Computed values

Task: estimate the full matrix elements in PBEsol, on HSE06's bands result for stannite CuZn₂InSe₄.
Answer: electron mobility calculated with full electron–phonon matrix elements 1900 cm² V⁻¹ s⁻¹

Q: What does r2SCAN give for TaNi₅Cu₂(001) [I4/mmm, #139] (NSP calculation)?
A: The surface formation energy is 1.93 J/m².

Q: What does r2SCAN give for Hf4SnC3 [P63/mmc]?
A: The calculated electronic band gap is 0.00 eV.

Task: estimate the r2SCAN result for Cu₂Ga₂Se₃S [C2, #5].
Answer: r2SCAN electronic dielectric constant 8.91

Task: estimate the r2SCAN result for TbCu₆Al₆ [Immm, #71].
Answer: K0 125 GPa

Task: estimate the r2SCAN result for Ca₂YO₃ [Immm, #71].
Answer: ρ(300 K) for 8 nm × 8 nm wire (r2SCAN, SOC-corrected where applicable) 36.6 μΩ·cm, τ_Drude (300 K, r2SCAN, SOC-corrected where applicable) 10.6 fs, Ziman resistivity ρe-ph at T = 77 K (r²SCAN plus SOC correction, if any) 1.26 μΩ·cm, Drude plasma frequency from r2SCAN, SOC-corrected where applicable 4.71 eV, phonon-limited TCR at 300 K (r2SCAN, including any SOC correction) 0.434 % per K and r2SCAN electrical resistivity anisotropy ratio (max/min, including any SOC correction) 1.14

Q: What does r2SCAN+rVV10 give for AgTe₃ [Im3̄m, #229]?
A: The charge-current spin polarization Pj (majority spin positive) is 0.00 %, the root mean square Fermi velocity is 9.26 10⁵ m/s, the smallest unscreened plasma frequency for any polarisation direction is 6.74 eV, the resistivity × mean free path (ρλ) is 11.8 10⁻¹⁶ Ω m², the ρλ figure of merit along the optimum axis is 11.8 10⁻¹⁶ Ω m² and the ρλ along the worst axis is 11.8 10⁻¹⁶ Ω m².

Task: estimate the r2SCAN result for TiTa₅C₆ [C2/m, #12].
Answer: ΔEf -0.77 eV per atom

Task: estimate the r2SCAN result for YCoGe2 [Cmcm].
Answer: calculated density 6.95 g/cm³, energy relative to competing phases 7 meV atom⁻¹, cohesive energy per atom 4.76 eV per atom and D(EF) 0.43 per eV per atom

Task: estimate the Boltzmann equation in r2SCAN, with Zn's mass set to 28 result for wurtsalt ZnZrN2 [P3m1] (temperature: 300, grain: 2, mass of: Zn, mass: 28.0).
Answer: share of κ_lat due to interband phonon tunnelling at 300 K (r2SCAN, Boltzmann equation, mass substitution on one element) 3.00 %, Γ_4ph/Γ_total of heat-carrying phonons at 300 K (r2SCAN, BTE, mass of one element changed) 9.0 %, phonon MFP at 50% κL accumulation at 300 K from the r2SCAN BTE with the atomic mass of one element modified 44.2 nm, κL along a at 300 K (BTE, r2SCAN, one element's mass modified) 9.89 W/m-K, b-direction κph at 300 K from the Peierls–Boltzmann equation at the r²SCAN level, with one element assigned a different atomic mass 9.89 W/m-K and κL along c at 300 K (r2SCAN BTE, mass of one atomic species changed) 9.05 W/m-K

Q: What does HSE06 give for cubic spinel ZnGa₂O₄ (temperature: 300)?
A: The lattice thermal conductivity along the c axis at 300 K (BTE, HSE06) is 23.32 W/m-K.
In experiments on it, the thermal conductivity is 22.1 W/(m K) (single crystal, 295 K, laser flash diffusivity).

Task: estimate the r2SCAN+rVV10 result for chalcopyrite-type CuPN₂(102).
Answer: surface formation energy 1.93 J/m²

Q: What does r2SCAN give for CaGaGe [P6₃/mmc, #194]?
A: The lowest principal value of ρe-ph at 300 K from r2SCAN with any correction for spin-orbit interaction is 76.14 μΩ·cm.

Task: estimate the Boltzmann equation in r2SCAN+U result for calcite-type VBO₃ [R3̄c, #167] (remark: without scattering by spins).
Answer: κ_lat anisotropy ratio (max/min) at 300 K from BTE calculations using r2SCAN with a Hubbard U correction 1.04, smallest principal value of the lattice thermal conductivity tensor at 300 K from the Boltzmann transport equation with r²SCAN+U 31.18 W/m-K and r2SCAN+U direction-averaged lattice thermal conductivity κL at 300 K 32.11 W/m-K

Q: What does AMSET, without screening, in r2SCAN with spin-orbit coupling give for ZnIn₂SnP₄ [I4̄, #82] (temperature: 600, carriers: electrons, doping: 19)?
A: The AMSET-calculated electron mobility μe at 600 K is 605 cm² V⁻¹ s⁻¹, the AMSET-predicted Seebeck coefficient α at 600 K for 10¹⁹ cm⁻³ electron doping is -161 uV/K and the AMSET power factor at 600 K and optimal electron doping is 14.4 μW/(cm K²).

Q: What does Ziman's formula (on r2SCAN's electron-phonon coupling, with PBEsol's spin-orbit correction) give for HfZrC₂ [P4/mmm, #123]?
A: The phonon-limited TCR at 300 K (r2SCAN, including any SOC correction) is 0.508 % per K.